Calculations on AlWCN (space group P3m1) with r2SCAN yield an a-axis lattice constant of 3.111 angstrom, a c lattice constant of 5.640 angstrom, a mass per unit volume of 8.319 g/cc and a mean nearest-neighbour (NN) spacing of 1.956 angstrom. Calculations on SrCaS2 (space group P4/mmm, no. 123) with r2SCAN yield an a-axis lattice constant of 4.165 angstrom, a c lattice constant of 5.888 angstrom, a mass per unit volume of 3.118 g/cc, a mean nearest-neighbour (NN) spacing of 2.944 angstrom, a minimum distance from Sr to its nearest neighbors of 2.944 angstrom and a maximum distance from Sr to its first-shell neighbors of 2.945 angstrom. With r2SCAN, we obtain for Ba2Bi2O5 (space group P21/c, no. 14) an a-axis lattice constant of 7.416 angstrom, a lattice constant b of 7.543 angstrom, a c lattice constant of 6.169 angstrom, a mass per unit volume of 7.560 g/cc, a mean nearest-neighbour (NN) spacing of 2.207 angstrom and an angle between the a and c axes of the conventional cell of 100.4 °. In experiments on it, a = 7.341, b = 7.579, c = 6.072 Å (synchrotron X-ray and neutron powder diffraction, on the paper's own axes). With r2SCAN+D3(BJ), we obtain for Cu2VTeS3 (space group Cm) an a-axis lattice constant of 7.536 angstrom, a lattice constant b of 7.849 angstrom, a c lattice constant of 5.165 angstrom, a mass per unit volume of 4.381 g/cc, a mean nearest-neighbour (NN) spacing of 2.242 angstrom and an angle between the a and c axes of the conventional cell of 94.36 °. With HSE06, we obtain for Pb3HgSeTe3 (space group Amm2, no. 38) an a-axis lattice constant of 4.554 angstrom, a lattice constant b of 12.21 angstrom, a c lattice constant of 9.713 angstrom, a mass per unit volume of 7.897 g/cc and a mean nearest-neighbour (NN) spacing of 2.902 angstrom. Calculations on VNb (space group Imma) with r2SCAN yield an a-axis lattice constant of 4.457 angstrom, a lattice constant b of 4.466 angstrom, a c lattice constant of 6.306 angstrom, a mass per unit volume of 7.611 g/cc, a mean nearest-neighbour (NN) spacing of 2.730 angstrom and a V–neighbour distance averaged over the 8 closest atoms of 2.732 angstrom. With HSE06, we obtain for RbMgBi (space group P4/nmm, no. 129) an a-axis lattice constant of 4.972 angstrom, a c lattice constant of 8.757 angstrom, a mass per unit volume of 4.890 g/cc, a mean nearest-neighbour (NN) spacing of 3.260 angstrom and a Rb–neighbour distance averaged over the 13 closest atoms of 4.036 angstrom. Calculations on N2S3O (space group Cc) with r2SCAN+D3(BJ) yield an a-axis lattice constant of 7.630 angstrom, a lattice constant b of 9.074 angstrom, a c lattice constant of 7.116 angstrom, a mass per unit volume of 2.117 g/cc, a mean nearest-neighbour (NN) spacing of 1.548 angstrom and an angle between the a and c axes of the conventional cell of 116.8 °. Measurements on it find a = 7.617, b = 9.23, c = 7.05 Å (93 K, X-ray diffraction, on the paper's own axes). Calculations on CuInSiS4 (space group I-4, no. 82) with r2SCAN yield an a-axis lattice constant of 5.596 angstrom, a c lattice constant of 9.746 angstrom, a mass per unit volume of 3.642 g/cc, a mean nearest-neighbour (NN) spacing of 2.209 angstrom, a minimum distance from Cu to its nearest neighbors of 2.301 angstrom and a maximum distance from Cu to its first-shell neighbors of 2.301 angstrom. With HSE06, we obtain for Cu2NiSiO4 (space group P2/m, no. 10) (+1.6% uniaxial strain along [001]) an a-axis lattice constant of 5.109 angstrom, a lattice constant b of 2.811 angstrom, a c lattice constant of 6.003 angstrom, a mass per unit volume of 5.700 g/cc, a mean nearest-neighbour (NN) spacing of 1.837 angstrom and a minimum distance from Cu to its nearest neighbors of 1.861 angstrom. With HSE06, we obtain for HgZn2SeTe2 (space group Imm2, no. 44) (+1% uniaxial strain along [010]) an a-axis lattice constant of 4.330 angstrom, a lattice constant b of 4.398 angstrom, a c lattice constant of 18.36 angstrom, a mass per unit volume of 6.321 g/cc, a mean nearest-neighbour (NN) spacing of 2.620 angstrom and a minimum distance from Hg to its nearest neighbors of 2.692 angstrom. Calculations on InGa2N3 (space group P3m1) with r2SCAN yield an a-axis lattice constant of 3.299 angstrom, a c lattice constant of 8.150 angstrom, a mass per unit volume of 6.407 g/cc, a mean nearest-neighbour (NN) spacing of 1.972 angstrom, a minimum distance from Ga to its nearest neighbors of 1.921 angstrom and a maximum distance from Ga to its first-shell neighbors of 2.003 angstrom.